DFT results

According to AM05, trinickel carbide (Ni₃C) [P6₃22, no. 182] has a density of states within about 0.2 eV of the Fermi level of 0.658 states/eV per atom. At the HSE06 hybrid DFT level, InMo₄Ti [F4̄3m, no. 216] (on the lattice of TiFe4In) shows a density of states within about 0.2 eV of the Fermi level of 0.559 states/eV per atom. According to r2SCAN+rVV10, HfSTe [P6̄m2, no. 187] (on the lattice of ReSTe) has a density of states within about 0.2 eV of the Fermi level of 0.735 states/eV per atom. At the r2SCAN-L level, ZrHfSe₂Te₂ [Cm, no. 8] shows a density of states within about 0.2 eV of the Fermi level of 0.113 states/eV per atom. According to LDA (VWN), Zr2TaTe6 [C2/m] has a density of states within about 0.2 eV of the Fermi level of 0.488 states/eV per atom. At the r2SCAN+SOC level, CoSc₂Mg [P4/mmm, no. 123] shows a density of states within about 0.2 eV of the Fermi level of 0.348 states/eV per atom, a largest spin moment on one atom of 1.441 μB and a largest orbital moment on one atom, in size of 0.044 μB. According to DFT (PBEsol), MnTe [P63/mmc] (+2% biaxial strain in the (0001) plane) has a density of states within about 0.2 eV of the Fermi level of 0.404 states/eV per atom, a mean Fermi velocity of 2.912 10⁵ m/s, a largest spin moment on one atom of 3.804 μB, an energy relative to the unstrained cell of 3.592 meV/atom and a mean in-plane stress, positive in tension of 1.433 GPa. When unstrained MnTe (hexagonal NiAs type, P63/mmc) is measured, the ordered moment is 4.8 μB (for Mn, neutron diffraction). According to HISS, PbPt₅Ge [P4/mmm, no. 123] has a density of states within about 0.2 eV of the Fermi level of 0.106 states/eV per atom, a shear modulus (Hill average) of 73.09 GPa, a Young's modulus (Hill average) of 196.4 GPa, an elastic constant C11 of 292.4 GPa, an elastic constant C12 of 199.8 GPa and an elastic constant C13 of 151.6 GPa. At the r2SCAN meta-GGA level, Ga₂HgCoSr [P4/mmm, no. 123] shows a density of states within about 0.2 eV of the Fermi level of 0.593 states/eV per atom. According to DFT-LDA, VNbTi₂Si₄ [Pmmm, no. 47] has a density of states within about 0.2 eV of the Fermi level of 0.557 states/eV per atom. At the vdW-DF3-opt1 level, Ba2Mo2NO5 [P4/mmm] shows a density of states within about 0.2 eV of the Fermi level of 0.258 states/eV per atom. At the DFT-LDA level, Ni₄Ir₃Hf₂ [C2/m, no. 12] shows a density of states within about 0.2 eV of the Fermi level of 0.916 states/eV per atom. At the DFT-LDA level, HfPd8 [I4/mmm] shows a density of states within about 0.2 eV of the Fermi level of 0.919 states/eV per atom. At the SOGGA level, Ba2Ag2Zn4GaPb [C2] (-2.4% uniaxial strain along [010]) shows a density of states within about 0.2 eV of the Fermi level of 0.450 states/eV per atom, an energy relative to the unstrained cell of 1.864 meV/atom and a uniaxial stress, positive in tension of -1.179 GPa. At the SCAN+rVV10 level, NiO [Pm-3m] (remark: not the ground state) shows a density of states within about 0.2 eV of the Fermi level of 1.005 states/eV per atom, a mean Fermi velocity of 2.099 10⁵ m/s, a spin polarisation near the Fermi level of -100 % and a largest spin moment on one atom of 1.489 μB. When NiO (rock salt, Fm-3m) is measured, the ordered moment is 2 μB (for Ni). According to r2SCAN-L, InCoSc₃ [P6₃/mmc, no. 194] (-2.4% uniaxial strain along [1-100], other dimensions held) has a density of states within about 0.2 eV of the Fermi level of 0.922 states/eV per atom. At the vdW-DF-cx level, MgCuSSe [R3m] shows a density of states within about 0.2 eV of the Fermi level of 0.628 states/eV per atom. According to HSE06 hybrid DFT, V3B2 [P4/mbm] (+1.6% biaxial strain in the (001) plane) has a density of states within about 0.2 eV of the Fermi level of 0.258 states/eV per atom. At the DFT (PBEsol) level, Ga3AlN2As2 [P3m1] shows a density of states within about 0.2 eV of the Fermi level of 0.073 states/eV per atom. At the DFT-LDA level, MgCo2 [Fd-3m] (spins up-up-down-down) shows a density of states within about 0.2 eV of the Fermi level of 1.809 states/eV per atom, a largest spin moment on one atom of 0.399 μB and an energy relative to the parallel start of 69.44 meV per Co atom. At the OFR2 level, PtVMoS6 [Cm] (on the lattice of PtVMoSe6) shows a density of states within about 0.2 eV of the Fermi level of 0.450 states/eV per atom. According to r2SCAN+rVV10, Hf₂TaS₃Se₃ [Cm, no. 8] (on the lattice of TaPt2S3Se3) has a density of states within about 0.2 eV of the Fermi level of 0.289 states/eV per atom. At the r2SCAN meta-GGA level, CoAg₂SiTe₄ [I4̄2m, no. 121] (+0.8% biaxial strain in the (001) plane) shows a density of states within about 0.2 eV of the Fermi level of 0.200 states/eV per atom, a spin polarisation near the Fermi level of -90.03 %, a largest spin moment on one atom of 2.314 μB, an energy relative to the unstrained cell of 0.531 meV/atom and a mean in-plane stress, positive in tension of 0.410 GPa. According to AM05, Pd₂Mn [C2/m, no. 12] has a density of states within about 0.2 eV of the Fermi level of 0.434 states/eV per atom and a largest spin moment on one atom of 4.020 μB. In the lab, Pd2Mn (orthorhombic, Pnma) shows an ordered moment of 4 μB (powder, for Mn, sample with 32 at% Mn, neutron diffraction).